With r²SCAN, we obtain for Mn$_{3}$Co$_{8}$Si$_{5}$ (space group Pm$\bar{3}$m, cubic) an atomic volume of 10.8 Å³/atom. Calculations on Cs2SrCdI6 (space group R3) with HSE06 yield a theoretical VBM–CBM gap of 3.55 eV. Calculations on NiMn$_{2}$Te$_{4}$ (space group P2$_{1}$/c, monoclinic) with r2SCAN+rVV10 yield a compression modulus of 21 GPa. Calculations on Cu$_{2}$RuWO$_{6}$ (space group P1, triclinic) with r²SCAN yield an atomic volume of 10.9 Å³/atom. With r²SCAN, we obtain for Cr$_{6}$Ru (space group P2$_{1}$/m, monoclinic) a theoretical VBM–CBM gap of 0.00 eV. Calculations on HfNbMn$_{3}$Al (11$\bar{2}$2) (space group P6$_{3}$mc, hexagonal) with r²SCAN yield a γ$_{surf}$ of 2.22 J/m^2. With PBEsol+DMFT at 600 K with a fixed double counting, paramagnetic, we obtain for MnP-type FeP (double counting: fixed, bands: pbesol, kelvin: 600) a theoretical paramagnetic-phase band gap from dynamical mean-field theory of 0.0 eV, a DMFT mass renormalization of 1.70, a Sommerfeld parameter γ per f.u. in dynamical mean-field theory (DMFT) of 10.0 mJ/(mol K²), a maximum persistent local magnetic moment along one axis in the paramagnetic state (DMFT) of 0.40 μB and a maximum instantaneous local moment along a single axis (DMFT) of 1.68 μB. With r²SCAN, we obtain for Rb$_{2}$B$_{4}$O$_{7}$ (space group P$\bar{1}$, triclinic) an atomic volume of 12.8 Å³/atom. Experimentally, it has a volume of 12.80 Å³/atom (diffraction). Calculations on HoCdMnScO$_{6}$ (space group P2$_{1}$/c, monoclinic) with r2SCAN+U yield an atomic volume of 11.2 Å³/atom. Calculations on Ti$_{7}$V$_{6}$N$_{13}$ (space group R$\bar{3}$, rhombohedral) with r²SCAN yield a ΔH$_{f}$ of -1.64 eV/atom. Calculations on HfTaFe$_{4}$Sn$_{2}$ (space group P4/mmm, tetragonal) (double counting: fixed, bands: r2scan, kelvin: 600) with r2SCAN+DMFT at 600 K with a fixed double counting yield a smaller of the magnetic-ion shares of the valence and conduction band edge states in DMFT, taken as 0 when no gap exists or a wide band sets it of 0.00 %. With r²SCAN, we obtain for In$_{2}$RuO$_{6}$ (space group P321, trigonal) a largest local moment of 1.15 μB, a saturation magnetization of 0.21 T, an absolute spin polarisation at the Fermi level of 100 % and a lowest energy among non-FM spin configurations, referenced to FM of 29 meV per magnetic atom. Calculations on Cs$_{2}$Ag$_{2}$ZnAs$_{2}$ (space group C2/m, monoclinic) with r2SCAN+rVV10 yield an atomic volume of 36.8 Å³/atom. Calculations on Cs$_{3}$Sb$_{2}$I$_{9}$ (0001) (space group P$\bar{3}$m1, trigonal) with r²SCAN yield a γ$_{surf}$ of 0.05 J/m^2. With r2SCAN+rVV10, we obtain for CaAlO(AsO$_{4}$) (space group C2/c, monoclinic) an atomic volume of 11.2 Å³/atom. Calculations on AlPS4 (space group P-42c) with rev-vdW-DF2 yield a ΔH$_{f}$ of -0.61 eV/atom. With r2SCAN+rVV10, we obtain for Ga$_{3}$CrTe$_{6}$ (space group R$\bar{3}$m, rhombohedral) an atomic volume of 28.4 Å³/atom. With r2SCAN+U, we obtain for PbFe$_{2}$TeO$_{6}$ (space group Cmc2$_{1}$, orthorhombic) a largest local moment of 3.77 μB, a saturation magnetization of 0.00 T and a lowest energy among non-FM spin configurations, referenced to FM of -167 meV per magnetic atom. Calculations on TiPt$_{6}$Cu$_{5}$ (space group Cmmm, orthorhombic) with r2SCAN+DMFT at 600 K with a fixed double counting yield a smaller of the magnetic-ion shares of the valence and conduction band edge states in DMFT, taken as 0 when no gap exists or a wide band sets it of 0.00 %. Calculations on LiMnOF (space group P3m1) with r2SCAN+U yield a shear modulus of 18 GPa and an elastic modulus of 51 GPa. Calculations on RhTaMoO$_{7}$ (space group P2$_{1}$/c, monoclinic) with r2SCAN+rVV10 yield a mass density of 7.30 g/cc, a formation energy with respect to competing phases of 14 meV atom⁻¹ and an E$_{coh}$ of 6.18 eV/atom. Calculations on Y$_{2}$FeS$_{4}$ (space group Cm, monoclinic) with r2SCAN+rVV10 yield a magnetic moment per atom of 0.00 μB/atom. With r²SCAN, we obtain for LuMnCoSi2 (space group P4/nmm) an atomic volume of 14.5 Å³/atom. Calculations on the (100) surface of PrTh3 (space group Pm-3m) with r²SCAN yield a γ$_{surf}$ of 1.07 J/m^2. With diffusion Monte Carlo on cohesion (with LDA's fixed nodes), we obtain for rutile MgF2 (space group P42/mnm) a DMC cohesive energy of 4.96 eV/atom. As measured, it has a cohesive energy of 4.91 eV per atom (heats of formation). Calculations on Cu$_{3}$NiO$_{4}$ (space group P$\bar{1}$, triclinic) with r2SCAN+U yield a ΔH$_{f}$ of -0.92 eV/atom. With r2SCAN+U, we obtain for In$_{3}$WO$_{6}$ (space group R3, rhombohedral) a shear modulus of 59 GPa and an elastic modulus of 158 GPa. Calculations on V$_{2}$SiSe$_{5}$ (space group R$\bar{3}$m, rhombohedral) with r2SCAN+rVV10 yield a mass density of 5.25 g/cc, a formation energy with respect to competing phases of 144 meV atom⁻¹, an E$_{coh}$ of 4.20 eV/atom and a DOS at E$_{F}$ of 0.41 per eV per atom. With r²SCAN, we obtain for LiBO$_{2}$ (space group P4$_{1}$2$_{1}$2, tetragonal) a mass density of 2.85 g/cc, a formation energy with respect to competing phases of 19 meV atom⁻¹ and an E$_{coh}$ of 5.91 eV/atom. When LiBO2 (P21/c) is measured, the density is 2.223 g/cm³ (298 K). Calculations on La$_{4}$Ni$_{2}$Ru (space group I$\bar{4}$2d, tetragonal) with r²SCAN yield a H$_{2}$ mass uptake (step 1) of 0.29 %. Calculations on ZrTi$_{2}$Nb (space group P$\bar{3}$m1, trigonal) with r²SCAN yield a magnetic moment per atom of 0.00 μB/atom. Calculations on Pt3Ge5 (space group Pnma) with r²SCAN yield an atomic volume of 18.1 Å³/atom.